{"formula": "TlCdRhCl6", "sg": "P312", "case": "+0.5% biaxial strain in the (10-10) plane", "xc": "HSE06", "average volume per atom [Å³/atom]": 29}
{"formula": "4H-SiC", "xc": "PBEsol", "average volume per atom [Å³/atom]": 10, "measured": "SiC (R3m): volume = 10.35 Å³/atom (diffraction)"}
{"formula": "Ga2In3As4Sb", "sg": "R3m", "case": "at 4.5 GPa", "xc": "PET-OMAD-S (machine-learned potential)", "average volume per atom [Å³/atom]": 25}
{"formula": "FeSbS", "sg": "Pmn21", "xc": "PET-OMat-S (machine-learned potential)", "average volume per atom [Å³/atom]": 17, "measured": "FeSbS (P21/c): volume = 16.63 Å³/atom (diffraction)"}